1. CaHfCl6 in No. 163: r2SCAN+rVV10 G 6.6 GPa, Young's modulus E 17.2 GPa, Poisson coefficient 0.30, mass per unit volume 3.19 g/cm³, bulk modulus −V(∂P/∂V) 13.3 GPa, elastic anisotropy index Aᵁ 0.84
2. MoFeGe in No. 216: r2SCAN meta-GGA G 106 GPa, Young's modulus E 275 GPa, Poisson coefficient 0.29, mass per unit volume 8.58 g/cm³, bulk modulus −V(∂P/∂V) 219 GPa, elastic anisotropy index Aᵁ 0.01
3. SbPO4 in No. 11: r2SCAN+rVV10 G 24.9 GPa, Young's modulus E 63.4 GPa, Poisson coefficient 0.27, mass per unit volume 4.46 g/cm³, bulk modulus −V(∂P/∂V) 39.8 GPa, elastic anisotropy index Aᵁ 4.1; vs experiment: density 4.45 g/cm³ (X-ray density), bulk modulus 36 GPa (monoclinic layered, 300 K, high-pressure powder XRD)
4. MoGaAl4 in No. 182: r2SCAN meta-GGA G 102 GPa, Young's modulus E 243 GPa, Poisson coefficient 0.19, mass per unit volume 5.00 g/cm³, bulk modulus −V(∂P/∂V) 131 GPa, elastic anisotropy index Aᵁ 0.04
5. C2H6MnO6P2 in P-1: r2SCAN+rVV10 G 24.7 GPa, Young's modulus E 65.0 GPa, Poisson coefficient 0.32, mass per unit volume 2.52 g/cm³, bulk modulus −V(∂P/∂V) 56.1 GPa, elastic anisotropy index Aᵁ 1.5
6. La3Zn2Al4 in No. 12: r2SCAN meta-GGA G 42.1 GPa, Young's modulus E 103 GPa, Poisson coefficient 0.22, mass per unit volume 4.97 g/cm³, bulk modulus −V(∂P/∂V) 58.4 GPa, elastic anisotropy index Aᵁ 0.99
7. CaMoO3 in No. 15: r2SCAN+U G 73.2 GPa, Young's modulus E 193 GPa, Poisson coefficient 0.32, mass per unit volume 5.02 g/cm³, bulk modulus −V(∂P/∂V) 172 GPa, elastic anisotropy index Aᵁ 0.69; vs experiment: CaMoO3 (perovskite type, Pnma): density 5.171 g/cm³ (X-ray cell volume)
8. Nb6RhGa in No. 200: r2SCAN meta-GGA G 83.4 GPa, Young's modulus E 219 GPa, Poisson coefficient 0.31, mass per unit volume 8.86 g/cm³, bulk modulus −V(∂P/∂V) 192 GPa, elastic anisotropy index Aᵁ 0.28